ScAlN2 (R-3m, #166) | DFT (PBEsol) | bulk modulus B: 233 GPa
zincite (zinc oxide), (0001) plane strained biaxially by -1.5% | DFT (PBEsol) | bulk modulus B: 156 GPa; vs lab value: unstrained ZnO (wurtzite (B4), P63mc): bulk modulus 144 GPa (ultrasonic pulse technique)
half-Heusler LiCdN | DFT (PBEsol) | bulk modulus B: 98 GPa
Hf2TaC2N (P-3m1) | DFT (PBEsol) | bulk modulus B: 288 GPa
TaWNb2 (Fm-3m, #225) | PET-MAD-S 1.6 (machine-learned potential) | bulk modulus B: 149 GPa
rock-salt sodium iodide | DFT (PBE) | bulk modulus B: 15 GPa; vs lab value: bulk modulus 15.1 GPa (rocksalt, 293 K)
GaScN2 (R-3m, #166), at the lattice parameters of GaAlN2 | PET-MAD-S 1.6 (machine-learned potential) | bulk modulus B: 438 GPa
wurtzite aluminum nitride | DFT (PBEsol) | bulk modulus B: 202 GPa; vs lab value: bulk modulus 210 GPa (wurtzite, 300 K)
K2HF (P4/mmm) | DFT (PBE) | bulk modulus B: 21 GPa
vacancy-ordered double perovskite Rb2PtCl6 (Fm-3m) | DFT (PBEsol) | bulk modulus B: 14 GPa
2H delafossite silver indium oxide | PET-OMAD-S (machine-learned potential) | bulk modulus B: 120 GPa
Al4PN3 (R3m, #160) | DFT (PBEsol) | bulk modulus B: 148 GPa
Cs3KF4 (Pm-3m) | DFT (PBEsol) | bulk modulus B: 27 GPa
WMoGe2Si2 (P4mm) | DFT (r2SCAN) | bulk modulus B: 203 GPa
pyrite-type rhodium diselenide (Pa-3, #205) | DFT (PBEsol) | bulk modulus B: 137 GPa
rock-salt lithium chloride, at a pressure of 2.5 GPa | DFT (PBEsol) | bulk modulus B: 46 GPa; vs lab value: LiCl (Fm-3m) at ambient pressure: bulk modulus 29.8 GPa
W2Ge3 (I4/mmm, #139) | DFT (PBEsol) | bulk modulus B: 198 GPa
CsLaS2 (R-3m, #166) | PET-OMAD-S (machine-learned potential) | bulk modulus B: 39 GPa
zircon (ZrSiO4), at a pressure of 20 GPa | DFT (PBEsol) | bulk modulus B: 310 GPa; vs lab value: ZrSiO4 (zircon, I41/amd) at ambient pressure: bulk modulus 223.9 GPa (298 K, adiabatic)
TiCuAl2 (P-6m2, #187) | DFT (PBEsol) | bulk modulus B: 118 GPa
wurtzite indium antimonide, B4-type starting model | DFT (PBEsol) | bulk modulus B: 43 GPa; vs lab value: InSb (F-43m): bulk modulus 46.5 GPa (300 K, from single-crystal elastic constants)
beta-HgS (F-43m) | DFT-LDA | bulk modulus B: 67 GPa; vs lab value: HgS (cinnabar, P3121): bulk modulus 19.4 GPa (diamond-anvil powder XRD)
CaAlSiH (P3m1, #156) | DFT (PBEsol) | bulk modulus B: 56 GPa
SrCaS2 (P4/mmm, #123) | PET-OMAD-S (machine-learned potential) | bulk modulus B: 56 GPa
2H-SnS2 (P-3m1) | PBE+D3(BJ) | bulk modulus B: 37 GPa; vs lab value: bulk modulus 29 GPa (berndtite, single crystal, isothermal, linear P-V fit to 5 GPa, static compression)
beryllium (Be) (P6_3/mmc, #194) | DFT (r2SCAN) | bulk modulus B: 125 GPa; vs lab value: bulk modulus 120 GPa (298 K)
Mo6SiGe (Pm-3, #200) | PET-OMAD-S (machine-learned potential) | bulk modulus B: 241 GPa
chalcopyrite-type LiPN2, -1% uniaxial strain parallel to [100] | DFT (PBEsol) | bulk modulus B: 141 GPa
B2 ScCu (Pm-3m) | DFT (PBEsol) | bulk modulus B: 98 GPa
TiHfC2 (I41/amd) | DFT (r2SCAN) | bulk modulus B: 249 GPa
AlB2-type MgB2 (P6/mmm) | PET-OMAD-S (machine-learned potential) | bulk modulus B: 153 GPa; vs lab value: bulk modulus 155 GPa (hexagonal MgB2 (AlB2 type), powder, 300 K, synchrotron x-ray diffraction in diamond anvil cell)
α-Sn (Fd-3m), at 6 GPa | DFT (PBEsol) | bulk modulus B: 69 GPa; vs lab value: Sn (α (diamond cubic), Fd-3m) at ambient pressure: bulk modulus 42.6 GPa